Computed values

We ran LDA on fluorite-type nickel disilicide (remark: without LO-TO splitting) and found that its ω$_{max}$(Γ) is 336 cm⁻¹.
We ran PET-MAD-S 1.6+D3(BJ) (machine-learned potential) on trigonal Zn$_3$BeS$_4$ (P3m1) (remark: without LO-TO splitting) and found that its ω$_{max}$(Γ) is 609 cm⁻¹.
We ran PET-OMAD-S (machine-learned potential) on monoclinic GeSn$_2$C$_3$ (C2/m) (remark: without LO-TO splitting) and found that its ω$_{max}$(Γ) is 1322 cm⁻¹.
When Fe2Ir3PdNi2 (Pmm2) is calculated with PET-OMat-S (machine-learned potential) (remark: not the ground state; without LO-TO splitting), the ω$_{max}$(Γ) is 244 cm⁻¹.
We ran PBEsol on tetragonal ordered Hf$_{0.5}$Zr$_{0.5}$O$_2$ (I$\bar{4}$m2) (on the lattice of HfTiO4) (remark: without LO-TO splitting) and found that its ω$_{max}$(Γ) is 759 cm⁻¹.
When tetragonal Bi$_4$AlCdSr$_2$ (I$\bar{4}$m2) is calculated with PET-OMAD-S (machine-learned potential) (remark: without LO-TO splitting), the ω$_{max}$(Γ) is 207 cm⁻¹.
In the lab, unstrained TaS2 (2H, P63/mmc) shows a highest zone-centre phonon of 400 cm⁻¹ (Raman spectroscopy). When 1T-tantalum disulfide (+1% uniaxial strain along [1-100]) is calculated with r²SCAN+rVV10 (remark: without LO-TO splitting), the ω$_{max}$(Γ) is 379 cm⁻¹.
When alpha-lead(II) oxide (+2.25% biaxial strain in the (001) plane) is calculated with rev-vdW-DF2 (remark: without LO-TO splitting), the ω$_{max}$(Γ) is 363 cm⁻¹.
When KZn2Al2 (I4/mmm) is calculated with LDA (remark: without LO-TO splitting), the ω$_{max}$(Γ) is 285 cm⁻¹.
When AgCuAl2 (P2/m) is calculated with PET-OMAD-S (machine-learned potential) (remark: without LO-TO splitting), the ω$_{max}$(Γ) is 364 cm⁻¹.
We ran rigid-ion Morse (force field) on SnGeO4 (Cmmm) (-1% biaxial strain in the (001) plane) (remark: without LO-TO splitting) and found that its ω$_{max}$(Γ) is 941 cm⁻¹.
Experimentally, unstrained TaAs (non-centrosymmetric body-centred tetragonal, I41md) has a highest zone-centre phonon of 260.9 cm⁻¹ (single crystal, 300 K, polarized Raman scattering). We ran PBE on TaAs (I41md) (-1.5% biaxial strain in the (001) plane) (remark: without LO-TO splitting) and found that its ω$_{max}$(Γ) is 257 cm⁻¹.